Compound  Symmetry  System  Functional  Remark  Result  experiment
YNb2Al4  I4/mmm  Nb_Al⁰ defect, 28 atoms per supercell  DFT-HSE06  doubtful: the average over energy may be far from the value at the Fermi level itself, and can even change the other way  density of states within about 0.4 eV of the Fermi level 0.476 states/eV per atom  -
SnHfSe3  P21/m  2D form, layer count 2  DFT-HSE06  -  ionization energy 5.13 eV  -
MgVO3  Cmcm  N_O defect (2-fold site), 1 in every 24 substituted  DFT (LDA)  -  net spin moment of the cell 6.995 μB; largest spin moment on one atom 1.101 μB  -
cubic Hf3N4  I-43d  Ti substituting for Hf, 1 in 12  vdW-DF-cx  -  calculated widest gap near the Fermi level 0.785 eV; calculated gap between filled and empty levels 0.785 eV  undoped Hf3N4 (I-43d): band gap = 1.8 eV (at an unstated temperature, by x-ray absorption and emission)
IrPt5Pd4Si5  C2  middle one of the dopant pairs  DFT-PBEsol  -  density of states within about 0.4 eV of the Fermi level 0.331 states/eV per atom  -
CuMn4GaSe8  I-4m2  Ga_Mn⁰ defect, 28-atom supercell, referenced to the pure elements  DFT-r2SCAN  -  formation energy 0.71 eV  -
BeCu2Cl4  I-42m  -  DFT-PBEsol  -  bulk modulus 33 GPa  -
ordered InP0.5As0.5  Pmc21  -  GW (G₀W₀@r2SCAN)  -  calculated band gap 0.84 eV  -
BaCu2InSe4  I-42m  -  DFT-r2SCAN  -  density 5.675 g/cm³; mean distance to the nearest neighbour 2.622 Å; lattice constant a 6.880 Å; lattice constant c 8.594 Å; mean distance from Se to its 3 nearest neighbours 2.549 Å  -
Ir6Zn3AlGa2  Cmmm  -  DFT-HSE06  -  formation energy -0.59 eV/atom  -
InGa7Te2Se6  P1  -  HSE06+D3(BJ)  -  calculated widest gap near the Fermi level 1.019 eV; calculated gap between filled and empty levels 1.019 eV  -
Ag2HgSI2  Cmc21  -  DFT-HSE06  -  hole mass (harmonic mean over directions) 2.156 m_e  -
(11-20) Pd2AgCuIn surface  R3m  thickness t = 8.7 Å  N12  doubtful: the cells may differ in a second way, such as a distortion that only some of them made, so their differences needn't come from the stated change  density of states within about 0.2 eV of the Fermi level 0.423 states/eV per atom  -
Rb2KTlI4  P2/m  Va_Tl⁰ defect, 32 atoms per supercell  SOGGA  -  calculated widest gap near the Fermi level 3.419 eV; calculated gap between filled and empty levels 0.000 eV  -
Hf2SnS3Se3  P3m1  neutral Se-on-S antisite (site 1 of 3), 63-atom cell, from the pure elements  optB88-vdW  doubtful: it includes the strain energy of another functional's geometry  formation energy 0.66 eV  -
Mn4Pd5Ag  P4/mmm  Fe substituting for Mn (next to 1 Ag, 5 Mn and 8 Pd), 25% Fe  DFT (LDA)  not the ground state  density of states within about 0.4 eV of the Fermi level 0.678 states/eV per atom; spin polarisation near the Fermi level -51.25 %; net spin moment of the cell 16.69 μB; largest spin moment on one atom 3.827 μB  -
La2Sn2O7  Fd-3m  Ta substituting for La, 1 in 8  DFT-HSE06  doubtful: the moment doesn't fit the electron count, so bands are partly filled on this k-mesh  calculated widest gap near the Fermi level 3.415 eV; calculated gap between filled and empty levels 0.000 eV; net spin moment of the cell 1.5 μB; largest spin moment on one atom 0.788 μB  undoped La2Sn2O7 (cubic, Fd-3m): optical gap = 3.93 eV (hydrothermal powder, 13 nm crystallites, from absorption edge, UV-vis diffuse reflectance)
MgAlNO  Pca21  -  r2SCAN+D4  -  mean electronic relative permittivity 3.499; long-wavelength refractive index (mean over directions) 1.871  -
ScTeSe  Cmcm  -  DFT-r2SCAN  -  density of states within about 0.2 eV of the Fermi level 0.236 states/eV per atom  -
CdZn2O3  Pm  Fe_Zn defect (site 2 of 4), 1 in every 8 substituted  r2SCAN+rVV10  doubtful: the moment doesn't fit the electron count, so bands are partly filled on this k-mesh  net spin moment of the cell 4.562 μB; largest spin moment on one atom 3.682 μB  -
(110) PdCuZnAl surface  P4mm  thickness t = 12.9 Å  DFT-HSE06  -  calculated band gap 0.00 eV  -
Fr2NaFeCl6  Fm-3m  Ti_Fe defect, 1 in every 4 substituted  DFT-r2SCAN  doubtful: the moment doesn't fit the electron count, so bands are partly filled on this k-mesh  net spin moment of the cell 14.51 μB; largest spin moment on one atom 3.994 μB  -
K2MgZrSe2S2  P2/m  -  DFT-PBEsol  -  transverse speed of sound in a polycrystal 2.730 km/s; elastic Debye temperature 312.6 K  -
(100) YZrBi surface  I4/mmm  thickness t = 8.5 Å  r2SCAN+SOC  -  work function 3.64 eV  -
Cd3NiAu2  P4/mmm  -  DFT-r2SCAN  -  lattice constant a 3.062 Å; lattice constant c 11.18 Å; density 12.51 g/cm³; mean distance to the nearest neighbour 2.816 Å; mean distance from Ni to its 12 nearest neighbours 2.816 Å  -
Sc4TiN4  I4/m  -  PBEsol+DMFT  -  calculated band gap 0.00 eV  -
Ag2PdF4  -  (010) film, about 9 Å thick (on the ordered crystal's own axes), with H for the outermost F  DFT-PBEsol  -  height between the outermost atoms 7.601 Å; distance from a replaced site to the nearest atom of the rest of the film 1.582 Å  -
BaSi2  P6/mmm  -  DFT-PBEsol  -  density of states within about 0.4 eV of the Fermi level 0.525 states/eV per atom  -
(110) Fe3Co3Ni surface  I4mm  thickness t = 8.7 Å  DFT-PBEsol  -  net magnetic moment 1.92 μB/atom  -
YScTa2Ir4SbP3  Pm  -  PET-OMAD-S (machine-learned potential)  -  formation energy -0.70 eV/atom  -
V6RhNi  Pm-3  -  HSE12  -  calculated band gap 0.00 eV  -
Co5NiSe8  I-4m2  -  TASK  -  density of states within about 0.4 eV of the Fermi level 0.602 states/eV per atom  -